1. MgZrIrIn (F-43m), +1.5% uniaxial strain along [110]: TM mean atomic volume 17.8 Å3/atom
2. YScIn₂N₄ (R3̄m, no. 166), +0.8% axial strain in the [0001] direction: MACE-MPA-0 (machine-learned potential) mean atomic volume 13.1 Å3/atom
3. V₈Au (I4/mmm, no. 139), (001) plane strained biaxially by -2%: PET-OMat-S (machine-learned potential) mean atomic volume 13.7 Å3/atom
4. Ir₂AlSi (Fm3̄m, no. 225): r2SCAN mean atomic volume 13.3 Å3/atom
5. InGaBP₃ (P3m1, no. 156), (0001) plane strained biaxially by +1%: PBEsol mean atomic volume 19.0 Å3/atom
6. Ti2PtAgAl2 (P-6m2): PET-OMAD-S (machine-learned potential) mean atomic volume 15.4 Å3/atom
7. ScPd₂Mg₂ (P3̄m1, no. 164): r2SCAN mean atomic volume 19.5 Å3/atom
8. HgMgC₄N₄S₄ (I4̄, no. 82): PBEsol mean atomic volume 21.0 Å3/atom
9. Hf₂Te (I4/mmm, no. 139): r2SCAN mean atomic volume 21.8 Å3/atom
10. HfSiO₄ (I4₁/amd, no. 141), +0.5% axial strain in the [001] direction: B3PW91 mean atomic volume 10.7 Å3/atom; vs expt.: unstrained HfSiO4 (I41/amd): volume = 10.73 Å³/atom (diffraction)
11. NiAu8 (I4/mmm): SOGGA mean atomic volume 16.0 Å3/atom
12. Mg2PdAg (Fm-3m): BLYP mean atomic volume 17.9 Å3/atom
13. K2AlTlI6 (R3): LDA mean atomic volume 38.5 Å3/atom
14. C (Fd3̄m, no. 227), (110) plane strained biaxially by -1.2%: MS0 mean atomic volume 5.5 Å3/atom; vs expt.: unstrained C (Fd-3m): volume = 5.67 Å³/atom (diffraction)
15. WMo₈ (I4/mmm, no. 139), (100) plane strained biaxially by +1.2%: EAM (force field) mean atomic volume 15.9 Å3/atom
16. Ge₄SSeTe₂ (R3̄m, no. 166): PBEsol mean atomic volume 22.9 Å3/atom
17. ordered RbCl₀.₂₅Br₀.₇₅ (Pm3̄m, no. 221): BEEF-vdW mean atomic volume 43.1 Å3/atom
18. SrCaY₂Au₄Zn₄ (C2/m, no. 12): HISS mean atomic volume 22.7 Å3/atom
19. La3CuAl3Si2 (P-62m): HSE03 mean atomic volume 22.1 Å3/atom
20. La₃Zn₂Ge (Cmmm, no. 65): PET-OMat-S (machine-learned potential) mean atomic volume 26.6 Å3/atom
21. Zn₄SnGeO₈ (C2/m, no. 12): MACE-MPA-0 (machine-learned potential) mean atomic volume 11.6 Å3/atom
22. In2Si (I4/mcm): rev-vdW-DF2 mean atomic volume 23.7 Å3/atom
23. Ba₃V₂O₈ (R3̄m, no. 166), (0001) plane strained biaxially by -1.5%: r2SCAN mean atomic volume 15.6 Å3/atom; vs expt.: unstrained Ba3V2O8 (R-3m): volume = 15.70 Å³/atom (diffraction)
24. RhScAl2S6 (R-3): r2SCAN mean atomic volume 18.6 Å3/atom
25. ZrTe (P6̄m2, no. 187), (101̄0) plane strained biaxially by +2.4%: HSE06 mean atomic volume 24.4 Å3/atom; vs expt.: unstrained ZrTe (P-6m2): volume = 23.68 Å³/atom (diffraction)
26. Sr₃ZrAl₂O₉ (P3̄m1, no. 164): MACE-MPA-0 (machine-learned potential) mean atomic volume 12.4 Å3/atom
27. Cd₃PbSe₄ (Pmmm, no. 47): MS-PBEl mean atomic volume 24.9 Å3/atom
28. InGa₂AlSb₄ (P4̄2m, no. 111), (001) plane strained biaxially by +2%: CAM-B3LYP mean atomic volume 31.0 Å3/atom
29. HfGa₃ (Fmmm, no. 69): PET-OMAD-S (machine-learned potential) mean atomic volume 16.6 Å3/atom; vs expt.: HfGa3 (I4/mmm): volume = 17.01 Å³/atom (diffraction)
30. AlBAs₂ (P4̄m2, no. 115): PET-OMAD-S+D3(BJ) (machine-learned potential) mean atomic volume 17.6 Å3/atom
31. Pt₂Si (P6̄2m, no. 189): r2SCAN mean atomic volume 14.6 Å3/atom; vs expt.: Pt2Si (I4/mmm): volume = 15.49 Å³/atom (diffraction)
32. Rb₂LaBiS₄ (P2/m, no. 10), 4 GPa: r²SCAN+rVV10+SOC mean atomic volume 27.2 Å3/atom